Simulation summary

copper germanate (CuGeO3) in No. 148 by r2SCAN → theoretical E_gap 1.8 eV; vs experiment: band gap = 3.47 eV (dehydrated dioptase type, powder, 300 K, UV-VIS reflectance)
Ta2GaC MAX phase in P63/mmc by r2SCAN → theoretical E_gap 0.0 eV
Ni0.25Fe0.75MoO4 in P2/c, random alloy by HSE06 → theoretical E_gap 1.6 eV
Cd0.625Zn0.375GeAs2 in I-42d, random alloy by HSE06 → theoretical E_gap 0.7 eV
ZrxPo1−xO2 (x = 0.743) in No. 225, random substitutional alloy by HSE06 (remark: The cell didn't keep the structure that is given, since its atoms lie 0.38 Å (rms) from their sites, so its values are those of a distorted form) → theoretical E_gap 4.5 eV
copper disulfide (CuS2) in No. 58 by r2SCAN → theoretical E_gap 0.0 eV; vs experiment: CuS2 (pyrite, Pa-3): band gap = 0 eV (a metal, no gap)
La-Sc-Zn compound La5ScZn4 in No. 123 by r2SCAN → theoretical E_gap 0.0 eV
In0.75Ga0.25N in P63mc, random alloy by HSE06 → theoretical E_gap 1.1 eV
CdS1−xTex (x = 0.625) in No. 186, random substitutional alloy by HSE06 → theoretical E_gap 1.5 eV
chromium nitride (CrN) in No. 71 by r2SCAN → theoretical E_gap 0.3 eV
AgCuZnSiS4 in No. 7, random substitutional alloy by HSE06 → theoretical E_gap 2.9 eV
CuAl(Te1−xSx)2 (x = 0.104) in No. 122, random substitutional alloy by HSE06 → theoretical E_gap 2.1 eV
SnxRh1−xS (x = 0.75) in No. 62, random substitutional alloy by HSE06 (remark: The cell didn't keep the structure that is given, since its atoms moved up to 2.5 Å from their sites, so its values are those of a distorted form) → theoretical E_gap 0.3 eV
monoclinic Bi2Te4O11 by r2SCAN → theoretical E_gap 3.3 eV
RhSeI in P21/m by r2SCAN+rVV10 → theoretical E_gap 0.9 eV
InTa0.75Nb0.25O4 in P2/c, random alloy by HSE06 → theoretical E_gap 5.1 eV
NixZn1−xWO4 (x = 0.25) in No. 13, random substitutional alloy by HSE06 → theoretical E_gap 4.2 eV
Y2GeBr2 in No. 166 by r2SCAN+rVV10 → theoretical E_gap 0.4 eV
Sc2Te0.75Se2.25 in No. 70, random substitutional alloy by HSE06 → theoretical E_gap 1.1 eV
ZnxMg1−xGeO3 (x = 0.875) in No. 148, random substitutional alloy by HSE06 → theoretical E_gap 4.6 eV
CuSi2P3 in No. 9 by r2SCAN → theoretical E_gap 0.5 eV
In2V0.75Ti0.25O5 in No. 33, random substitutional alloy by HSE06 → theoretical E_gap 2.1 eV
ZnSn(As1−xPx)2 (x = 0.896) in No. 122, random substitutional alloy by HSE06 → theoretical E_gap 1.6 eV
ZnSnxSi1−xP2 (x = 0.75) in No. 122, random substitutional alloy by HSE06 → theoretical E_gap 1.9 eV